r²SCAN gives tetragonal MoCuAl2 in P4/mmm (+1.2% (100) biaxial strain) a reflectance at 589 nm of 44.59 %, a refractive index at 589 nm of 3.171, an extinction coefficient at 589 nm of 2.343, a refractive index at 193 nm of 2.082 and an extinction coefficient at 193 nm of 2.585.
r2SCAN+rVV10 predicts that trigonal Sn2PtSe6 in P-3m1 (using the Sn2PtS6 cell parameters) has a shear modulus (Hill average) of 32.57 GPa, a Young's modulus (Hill average) of 85.98 GPa, an elastic constant C11 of 185.3 GPa, an elastic constant C12 of 71.17 GPa, an elastic constant C13 of 51.38 GPa and an elastic constant C33 of 77.00 GPa.
optPBE-vdW predicts that monoclinic Mn2As2O7 in C2/m (AFM, alternating (001) planes) (remark: doubtful: it includes the strain energy of another functional's geometry) has an energy relative to the ferromagnetic start of -15.10 meV per Mn atom.
MACE-MPA-0 (machine-learned potential) gives Mn2Fe5Al in I4/mmm an elastic constant C44 of 136.0 GPa, a Poisson's ratio (Hill average) of 0.282, a longitudinal speed of sound in a polycrystal of 5.613 km/s, a transverse speed of sound in a polycrystal of 3.091 km/s and an elastic Debye temperature of 454.7 K.
In experiments on Mo2Se3Te (alloy, P63/mmc), the optical gap is 1.42 eV (1 layer, photoluminescence peak). HSE gives trigonal Mo2Se3Te in P3m1 a calculated smallest direct gap of 1.344 eV.
DFT-LDA gives K2ScRuO6 in Fm-3m a calculated band gap of 0.0 eV.
AM05 gives tetragonal W2Ta3Ni in P4/mmm a density of states within about 0.2 eV of the Fermi level of 0.956 states/eV per atom.
r²SCAN predicts that wurtzite InSb (under +1.12% shear between [11-20] and [0001]) has an energy relative to the unstrained cell of 0.222 meV/atom and a shear stress of 0.186 GPa.
MS1 predicts that TiNiSi4 in F222 has a density of states within about 0.2 eV of the Fermi level of 0.550 states/eV per atom.
HSE gives rhombohedral LiLa2FeO6 in R-3 (-3% (11-20) biaxial strain) (remark: not the ground state; doubtful) an electron effective mass of 1.48 m_e.
SevenNet-0+D3(BJ) (machine-learned potential) predicts that tetragonal Cs3RbSe2 in P-4m2 has a volume of 48 Å³/atom.
HSE gives tetragonal Na2PbF2I4 in I4/mmm a calculated smallest direct gap of 1.089 eV and a hole mass (harmonic mean over directions) of 0.796 m_e.
WC gives hexagonal MnWP2 in P6_3/mmc a magnetic moment of 0.4 μB/atom.
optB88-vdW predicts that triclinic C4H20B4Cl2N2O6 in P-1 (at a pressure of 0.5 GPa) has a calculated band gap of 4.0 eV.
r2SCAN+D3(BJ) gives triclinic C30H12O4 in P-1 (remark: doubtful) an electron effective mass of 3.10 m_e.
DFT-LDA predicts that tetragonal Ni3Mg in I4/mmm (using the Pd3Mg cell parameters) has a magnetic moment of 0.3 μB/atom.